First-principles data

The (001) surface of reidite (ZrSiO4) in I41/a (10.5 Å film) was studied in DFT (PBE), where its calculated direct band gap equals 4.299 eV. A two-dimensional structure of InAlS3 in Cm, monoclinic (thickness 1 layer) was studied in HSE06 hybrid DFT, where its calculated direct band gap equals 2.913 eV. When bulk SrSiN2 (P21/c) is measured, the optical gap is 4.2 eV (roughly, at an unstated temperature). Within SCAN, SrSiN2(010) surface in P2_1/c, monoclinic (film 10.9 angstroms in thickness) is found to have a calculated direct band gap of 2.573 eV. Measurements on bulk Si3N4 (c (cubic), Fd-3m) find a band gap of 4.8 eV. Within HSE06 hybrid DFT, the (0001) surface of beta-Si3N4 in P63/m (4.4 Å film) is found to have a calculated direct band gap of 2.579 eV. Within PBEsol+D3(BJ), Cd2ZnS2Se in Imm2, orthorhombic is found to have a calculated direct band gap of 1.068 eV. GeSc2SeTe3(100) surface in Imm2, orthorhombic (film 5.8 angstroms in thickness) was studied in DFT (PBE), where its calculated direct band gap equals 1.276 eV. Experimentally, InP (P63mc) has a band gap of 1.42 eV (nanostructure, 300 K, photoluminescence). Within HSE06@PBE, WZ InP(11-20) surface (film 6.3 angstroms in thickness) is found to have a calculated direct band gap of 2.113 eV. Experimentally, bulk InGaS3 (P61) has a band gap of 2.73 eV (imaging spectroscopic ellipsometry). InGaS3(001) surface in C2/m, monoclinic (film 14.0 angstroms in thickness) was studied in HSE06 hybrid DFT, where its calculated direct band gap equals 0.782 eV. A two-dimensional structure of InGaSeTe in R3m, rhombohedral (3L) was studied in PBE+D3(BJ) (remark: doubtful: the gap is so narrow that the bands may be crossed or inverted), where its calculated direct band gap equals 0.104 eV. Within HSE03, a two-dimensional structure of PbTiCl6 in R3, rhombohedral (2L) (remark: doubtful: the cells may differ in a second way, such as a distortion that only some of them made, so their differences needn't come from the stated change) is found to have a calculated direct band gap of 2.849 eV. In the lab, Ga0.75Al0.25As (alloy, F-43m) shows a band gap of 1.81 eV (film, 300 K, direct, reflectivity). Within DFT-LDA, ordered Ga0.75Al0.25As(11-20) surface in P3m1, trigonal (film 8.0 angstroms in thickness) is found to have a calculated direct band gap of 1.611 eV. Experiment gives bulk Sb2S3 (Pnma) a smallest direct gap of 1.72 eV (single crystal, optical absorption). Within HSE06@PBE, a two-dimensional structure of Sb2S3 in C2/m, monoclinic (2L) is found to have a calculated direct band gap of 1.698 eV. beta-Y2Si2O7 in C2/m, monoclinic was studied in DFT (PBE), where its calculated direct band gap equals 4.871 eV. Within DFT (PBEsol), 4H-Ge(0001) surface (hydrogen-terminated film, 20.0 Å thick) (remark: doubtful: the gap is so narrow that the bands may be crossed or inverted) is found to have a calculated direct band gap of 0.067 eV. α-cristobalite-like CO2(100) surface in P4_12_12, tetragonal (film 9.9 angstroms in thickness) was studied in PBE0@PBE, where its calculated direct band gap equals 7.312 eV. beta-SnF2 in P212121 was studied in HSEsol, where its calculated direct band gap equals 4.817 eV.